Calculated properties

Q: What does DFT (LDA) give for FeCoPtNi (P4mm)?
A: The total magnetic moment per atom is 1.37 μ_B/atom.
Experiment gives Fe0.25Co0.25Ni0.25Pt0.25 (alloy, Fm-3m) a saturation moment per atom of 1.464 μB (magnetization isotherm at 50 K).

Q: What does DFT (LDA) give for Ga₃V₃As₈ (No. 174)?
A: The total magnetic moment per atom is 0.00 μ_B/atom.

Task: estimate the DFT-PBE result for CrCoSb₄ (No. 10).
Answer: total magnetic moment per atom 0.32 μ_B/atom

Task: estimate the rSCAN result for MnGeTe2 (Pmmm).
Answer: total magnetic moment per atom 0.00 μ_B/atom

Q: What does PBE+D3(BJ) give for VPtSe₄ (No. 10) (constrained to the VPtS₄ lattice)?
A: The total magnetic moment per atom is 0.21 μ_B/atom.

Task: estimate the DFT-PBE result for Mg6CoNi2 (P2) (+2% biaxial strain in the (001) plane).
Answer: total magnetic moment per atom 0.12 μ_B/atom

Task: estimate the PBEsol+U result for HfVTiO₆ (No. 156).
Answer: total magnetic moment per atom 0.11 μ_B/atom

Q: What does rSCAN give for CoAgGa (No. 156) (ferromagnetically ordered)?
A: The total magnetic moment per atom is 0.54 μ_B/atom.

Q: What does DFT-PBE give for SbNiO3 (R3)?
A: The total magnetic moment per atom is 0.00 μ_B/atom.

Q: What does DFT-PBEsol give for FeCo₂Ni₂ (No. 139)?
A: The total magnetic moment per atom is 1.43 μ_B/atom.

Q: What does DFT-PBEsol give for TiAu (No. 221) (constrained to the TiFe lattice)?
A: The total magnetic moment per atom is 0.00 μ_B/atom.

Q: What does DFT-PBEsol give for CrTi₄NbN₆ (No. 164) (+1% strain along [0001], no Poisson relaxation)?
A: The total magnetic moment per atom is 0.18 μ_B/atom.

Q: What does DFT (LDA) give for Ni (Im-3m)?
A: The total magnetic moment per atom is 0.46 μ_B/atom.
In the lab, Ni (bcc, Im-3m) shows a saturation moment per atom of 0.52 μB (film under 3.5 nm thick on GaAs(001)).

Q: What does DFT-HSE06 give for LaYTi₂O₆ (No. 156) (constrained to the LaYSc₂O₆ lattice)?
A: The total magnetic moment per atom is 0.20 μ_B/atom.

Q: What does DFT-PBE give for Pb₂HfRuO₆ (No. 225) (uniaxial [110] strain of +2.25%)?
A: The total magnetic moment per atom is 0.20 μ_B/atom.

Q: What does DFT-PBEsol give for La₂ScRuO₆ (No. 123) (under 3 GPa pressure)?
A: The total magnetic moment per atom is 0.06 μ_B/atom.

Q: What does DFT-PBE give for MgBNi3 (Pm-3m) (on the lattice of MgCNi3)?
A: The total magnetic moment per atom is 0.00 μ_B/atom.

Q: What does PBE+rVV10L give for Ti₂NbVO₈ (No. 71) ((010) biaxial strain, ε = -2.4%)?
A: The total magnetic moment per atom is 0.17 μ_B/atom.

Q: What does DFT-r2SCAN give for ScMnGe₂O₇ (No. 67)?
A: The total magnetic moment per atom is 0.00 μ_B/atom.

Q: What does DFT-PBE give for Y₆V₆P₁₇ (No. 42)?
A: The total magnetic moment per atom is 0.00 μ_B/atom.

Q: What does DFT-PBE give for LaFeS₃ (No. 221)?
A: The total magnetic moment per atom is 0.55 μ_B/atom.

Task: estimate the PBE+U result for Gd₂Ru₃Si₅ (No. 72).
Answer: total magnetic moment per atom 0.00 μ_B/atom

Q: What does DFT-PBE give for MnCoSi (No. 62)?
A: The total magnetic moment per atom is 1.07 μ_B/atom.

Q: What does DFT-r2SCAN give for SrCaRu2O6 (Imm2)?
A: The total magnetic moment per atom is 0.40 μ_B/atom.